Simulation summary

compound	symmetry	case	theory	remark	result	experimental value
TiHf<sub>3</sub>C<sub>4</sub>	R-3m	-	r2SCAN	-	hyperbolic window width ΔE 0.00 eV; C*<sub>ab</sub> 4; L* 71; CIELAB red–green component 2; yellowness (b*) 3; lowest of the three principal plasma energies 3.68 eV	-
GaAgSiO<sub>4</sub>	R3c	-	r2SCAN	-	computed VBM–CBM gap 2.7 eV	-
SnIn<sub>2</sub>ZnO<sub>6</sub>	R3	-	PBEsol, with HSE06's band energies	-	ρ<sub>acoustic</sub>/ρ<sub>total</sub> for holes, to the nearest 5% 15 %; momentum relaxation time τ<sub>m</sub> for holes 4 fs; μ<sub>h</sub> along c (tetragonal, trigonal or hexagonal) 2 cm2/V·s; μ<sub>h</sub> (best axis, full matrix elements) 2 cm2/V·s; magnitude of the Seebeck coefficient at a hole concentration of 10¹⁸ cm⁻³ in that model 770 μV K⁻¹; hole density-of-states effective mass (HSE06 bands) 14.30 m₀	-
WMg<sub>3</sub>O<sub>6</sub>	R-3	temperature: 100	r2SCAN	-	largest eigenvalue of κ<sub>lat</sub> (r2SCAN, phonon BTE, T = 100 K) 17.24 W m⁻¹ K⁻¹; Tr(κ<sub>L</sub>)/3 of the isotopically pure material at 100 K (BTE, r2SCAN functional) 16.92 W m⁻¹ K⁻¹; four-phonon contribution to the total scattering rate of heat-carrying phonons at 100 K (BTE, r2SCAN) 1.9 %; mean free path above which phonons carry half of the heat at 100 K (Boltzmann transport, r²SCAN) 239.0 nm; aa component of the lattice thermal conductivity tensor at 100 K (BTE with r2SCAN force constants) 17.24 W m⁻¹ K⁻¹; phonon thermal conductivity along b at 100 K from r²SCAN Boltzmann transport calculations 17.24 W m⁻¹ K⁻¹	-
löllingite (iron diarsenide)	-	(010) face, no spin	r2SCAN	-	surface energy per unit area 1.4 J/m²	-
Sc<sub>2</sub>MgS<sub>3</sub>	I4/mmm	-	r2SCAN	-	density ρ 3.29 g cm⁻³; energy relative to the most stable decomposition products 37 meV per atom; cohesive energy of the solid 5.04 eV per atom; density of states at the Fermi level 0.33 per eV per atom	-
Ag<sub>3</sub>Y<sub>2</sub>	I4/mmm	-	r2SCAN	-	transport spin polarization (negative if minority spins dominate) 0.00 %; smallest principal plasma frequency 4.06 eV; highest Drude plasma frequency along any direction 4.36 eV; ρ<sub>0λ</sub> 14.3 10⁻¹⁶ Ω m²; best-axis resistivity scaling figure of merit ρ<sub>0</sub> × λ 13.9 10⁻¹⁶ Ω m²; resistivity–mean free path product along the least favorable axis 15.2 10⁻¹⁶ Ω m²	-
BaH(OH)	Pnma	-	r2SCAN	-	bulk modulus K 42 GPa	-
GaHf<sub>2</sub>	I4/mcm	-	r2SCAN	-	cell volume per atom 20 Å³/atom	volume = 19.74 Å³/atom (diffraction)
Te<sub>2</sub>BrCl	C2/m	-	Boltzmann equation in r²SCAN+rVV10	-	wave-like tunneling fraction of the lattice thermal conductivity at 300 K from the Boltzmann transport equation with r2SCAN 11.51 %; max/min LTC anisotropy at 300 K (DFT-r2SCAN + BTE) 4.23; worst-direction phonon thermal conductivity k<sub>ph</sub> at 300 K (Boltzmann transport, r2SCAN) 0.43 W m⁻¹ K⁻¹; average frequency-normalised phonon linewidth at 300 K (Boltzmann transport, r2SCAN) 3.51 %; average lattice thermal conductivity at 300 K (r2SCAN+rVV10) 0.967 W m⁻¹ K⁻¹	-
Zn<sub>2</sub>PdMg	Fm-3m	-	G₀W₀@r²SCAN	-	excited-electron lifetime at 2 eV from one-shot GW 15.9 fs; electron inelastic mean free path λ at 2 eV in the G0W0 approximation 15.3 nm; electron inelastic mean free path λ at 5 eV in the G0W0 approximation 3.5 nm; G0W0 hole lifetime at 2 eV 10.5 fs; G0W0 hole inelastic mean free path at 2 eV 6.4 nm	-
Ru5CuAl6	Immm	-	isotropic Eliashberg theory in r²SCAN	-	superconducting critical temperature T<sub>c</sub> (isotropic Migdal–Eliashberg, r2SCAN, with any spin–orbit coupling correction) 0.0 K	-
MnP-type platinum monogermanide	Pnma	-	the bands' velocities (r²SCAN, with PBEsol's spin-orbit correction)	-	ω<sub>p</sub> (r2SCAN + SOC correction, if any) 4.25 eV	-
NiAuBi2	P-3m1	-	the Boltzmann equation for a metal (on r²SCAN's electron-phonon coupling, with PBEsol's spin-orbit correction)	-	electronic mean free path ℓ at T = 300 K from r²SCAN, with any spin–orbit coupling correction included 7.4 nm; ρ<sub>ph</sub>(300 K) from r2SCAN with any SOC correction 20.64 μΩ cm; r2SCAN square-wire resistivity ρ (w = 8 nm, T = 300 K, any SOC correction included) 30.0 μΩ cm; electron mean free time in the Drude model at 300 K 9.6 fs; resistivity anisotropy ρ<sub>max</sub>/ρ<sub>min</sub> (r2SCAN, with any spin-orbit correction) 2.12; minimum over directions of the phonon-limited resistivity ρ at 300 K (r2SCAN, with SOC correction if any) 17.00 μΩ cm	-
cubic NbBaO<sub>3</sub>	-	-	r2SCAN	-	bulk modulus K 185 GPa	-
AlFeRh<sub>2</sub>	Fm-3m	-	r2SCAN	-	maximum magnetic moment on an individual atom 3.44 μB; magnetization 0.99 T; absolute spin polarisation at the Fermi level 77 %; min(E<sub>non</sub>-FM) − E<sub>FM</sub> 117 meV per magnetic atom	-
SnPd<sub>2</sub>Se<sub>3</sub>	P-3m1	(0001) face	r2SCAN	-	surface energy per unit area 0.3 J/m²	-
IrFe<sub>3</sub>	P4/mmm	-	r2SCAN	-	bulk modulus K 218 GPa	-
MnGa4	Im-3m	-	r2SCAN	-	mean imaginary relative permittivity ε″ due to interband transitions in the 800–2500 nm range 9.6; volume-normalized absorption cross-section of a small spherical particle in water, averaged over λ = 700–1350 nm 4.2 μm² per μm³; volume-normalized absorption cross-section of a small spherical particle in water, averaged over λ = 400–700 nm 7.1 μm² per μm³	-
PbIn<sub>5</sub>Sb<sub>3</sub>Te	P1	(010) face	r²SCAN+rVV10	-	surface energy per unit area 0.6 J/m²	-
CaHgSi2P4	I-4	-	HSE06	-	computed VBM–CBM gap 1.2 eV	-
rubidium iodate	R3m	(21-31) face	r²SCAN+rVV10	-	surface energy per unit area 0.4 J/m²	-
Zn<sub>2</sub>TeSe	I-42d	-	r2SCAN	-	largest eigenvalue of κ<sub>lat</sub> (r2SCAN, phonon BTE, T = 300 K) 11.14 W m⁻¹ K⁻¹	-
wurtzite-derived Mg2SbN3	Cmc21	temperature: 300	PBEsol	-	κ<sub>lat</sub>,c (300 K, BTE, PBEsol) 43.35 W m⁻¹ K⁻¹	-
LaPdO3	Pnma, No. 62	-	linear response in r²SCAN	-	r2SCAN e-ph coupling parameter λ (incl. SOC correction, if any) 0.98	-
AlMg<sub>2</sub>CuS<sub>4</sub>	I-42m	-	r2SCAN	-	aa component of the lattice thermal conductivity tensor at 300 K (BTE with r2SCAN force constants) 6.04 W m⁻¹ K⁻¹; phonon thermal conductivity along b at 300 K from r²SCAN Boltzmann transport calculations 6.04 W m⁻¹ K⁻¹; κ<sub>L</sub> along c at 300 K (r2SCAN-BTE) 6.19 W m⁻¹ K⁻¹; mean free path above which phonons carry half of the heat at 300 K (Boltzmann transport, r²SCAN) 107.1 nm; Tr(κ<sub>L</sub>)/3 of the isotopically pure material at 300 K (BTE, r2SCAN functional) 6.15 W m⁻¹ K⁻¹; four-phonon contribution to the total scattering rate of heat-carrying phonons at 300 K (BTE, r2SCAN) 13.6 %	-
Au<sub>5</sub>Pm<sub>2</sub>	Ibam	-	r²SCAN, from the optical spectrum	-	ħω_p (Drude) 3.38 eV	-
CoFe<sub>4</sub>Nd	P-6m2	-	r²SCAN+DMFT at 600 K with a fixed double counting	-	relative change in resistivity for a tenfold reduction in the assumed scattering rate 9 %; DMFT power factor in the paramagnetic state at 600 K 0.0 μW/(cm K²); paramagnetic DMFT electronic thermal conductivity at 600 K 15.5 W m⁻¹ K⁻¹	-
Tl<sub>3</sub>P<sub>11</sub>	Cm	-	r2SCAN	-	clamped-ion permittivity ε<sub>∞</sub> computed with the r2SCAN functional 11.75	-
quadruple perovskite Mn<sub>4</sub>Cu<sub>3</sub>PrO<sub>12</sub>	Im-3	-	r2SCAN	4f moments left out; the magnetic order is undecided	net spin moment 0.5 μB/atom	-
AuSbF<sub>6</sub>	R-3	-	r2SCAN	-	heat of formation -2.0 eV per atom	-
anti-Ruddlesden–Popper Ba<sub>4</sub>As<sub>2</sub>O	-	-	r2SCAN	-	cell volume per atom 33 Å³/atom	-